Calculated properties

formula & space group & system & theory & remark & theoretical band gap E$_{g}$ [eV] & experimental value \\
\hline
LiInAg$_{6}$O$_{4}$ & R$\bar{3}$m, rhombohedral & - & DFT-PBE & - & 0.68 & - \\
TaVO5 & P21/m & sheet, 1 layer & DFT-PBE & - & 1.91 & - \\
La$_{2}$HfZrO$_{7}$ & Imma, orthorhombic & - & DFT-HSE06 & - & 5.70 & - \\
epsilon-indium monoselenide & - & 2D form, 1 monolayer & PBE0@PBE & - & 3.00 & InSe (P-6m2): optical gap = 1.9 eV (film, 2 layers, 300 K, photoluminescence) \\
HfSn$_{2}$GeO$_{8}$ & P$\bar{1}$, triclinic & - & SCAN & - & 2.67 & - \\
CdZn4Te5 & Cm & - & DFT (LDA) & - & 0.76 & - \\
FePCl(100) slab & Pmn2$_{1}$, orthorhombic & film 8.3 angstroms in thickness & DFT (LDA) & doubtful & 0.00 & - \\
PbSiCS & R3m, rhombohedral & 2D form, 2L & HSEsol & - & 0.77 & - \\
MgAg2SiTe4 & C2 & - & DFT-HSE06 & - & 1.69 & - \\
strontium nitride iodide & R$\bar{3}$m, rhombohedral & - & DFT-HSE06 & - & 2.90 & - \\
CdBe4Se5 & I-4m2 & - & DFT-HSE06 & - & 3.27 & - \\
GeSi$_{3}$ & P3m1, trigonal & - & DFT-HSE06 & - & 0.96 & - \\
LiAgCl$_{2}$ & Pmmn, orthorhombic & - & DFT-PBE & - & 2.05 & - \\
ZrTiNbN$_{3}$ & C2, monoclinic & - & SCAN & - & 0.00 & - \\
Bi2Te3 & R-3m & sheet, 2 layers & HSE06@PBE & - & 0.84 & Bi2Te3 (rhombohedral tetradymite, R-3m): band gap = 0.14 eV (film, 10 layers, 300 K, ARPES) \\
monoclinic zinc tungstate(010) slab & - & film 11.6 angstroms in thickness & DFT-PBE & - & 3.03 & - \\
monoclinic CoGe & C2/m & (100) surface, 17.1 Å film & DFT-r2SCAN & - & 0.00 & bulk CoGe (P213): band gap = 0 eV (metallic, no gap) \\
PtCu$_{2}$Al$_{2}$(001) slab & C2/m, monoclinic & film 4.5 angstroms in thickness & DFT-r2SCAN & - & 0.00 & - \\
SnSi$_{2}$Ge$_{3}$(100) slab & I$\bar{4}$m2, tetragonal & H-terminated 6.1 Å slab & HSEsol & - & 1.67 & - \\
Cd$_{2}$SeTe & P3m1, trigonal & - & BLYP & doubtful: the gap is so narrow that the bands may be crossed or inverted & 0.12 & - \\
InGaPSb & Pm, monoclinic & - & PBEsol+D3(BJ) & - & 0.00 & - \\
InGa$_{3}$Se$_{2}$S$_{2}$ & Pm, monoclinic & 2D form, 2L & HSE06@PBE & - & 2.32 & - \\
Sc$_{2}$InN$_{3}$(10$\bar{1}$0) slab & P$\bar{3}$m1, trigonal & film 8.4 angstroms in thickness & SCAN & - & 0.40 & - \\
LiInTe2 & P3m1 & (11-20) surface, 11.3 Å film & DFT-HSE06 & - & 1.71 & bulk LiInTe2 (chalcopyrite, I-42d): band gap = 1.46 eV \\
GeSi$_{2}$C$_{2}$Sn(11$\bar{2}$0) slab & P3m1, trigonal & film 3.5 angstroms in thickness & PBE+D3(BJ) & - & 0.57 & - \\
aluminum nitride & - & - & mBJ & - & 5.21 & band gap = 6.1 eV (wurtzite, 0 K) \\
MgZnSe$_{2}$ & P3m1, trigonal & - & HSE06@PBE & - & 2.66 & - \\
In2GaAlP4 & Cm & (010) surface, 6.0 Å film & DFT-r2SCAN & - & 0.90 & bulk Al0.25Ga0.25In0.5P (alloy, F-43m): band gap = 2.25 eV (disordered alloy, at direct-indirect crossover composition) \\
GeSb$_{2}$Se$_{2}$Te$_{2}$(10$\bar{1}$1) slab & R$\bar{3}$m, rhombohedral & film 7.1 angstroms in thickness & DFT-r2SCAN & - & 0.00 & - \\
Sc$_{2}$SeTe$_{2}$ & R$\bar{3}$m, rhombohedral & 2D form, 1 monolayer & PBE+D3(BJ) & doubtful: the gap is so narrow that the bands may be crossed or inverted & 0.12 & - \\
InS & P63/mmc & sheet, 2 layers & PBE0@PBE & - & 2.78 & bulk InS (β, orthorhombic, Pnnm): band gap = 2.07 eV (indirect) \\
CuPt-ordered In$_{2}$PAs(11$\bar{2}$0) slab & - & film 8.5 angstroms in thickness & DFT-PBE & - & 1.12 & - \\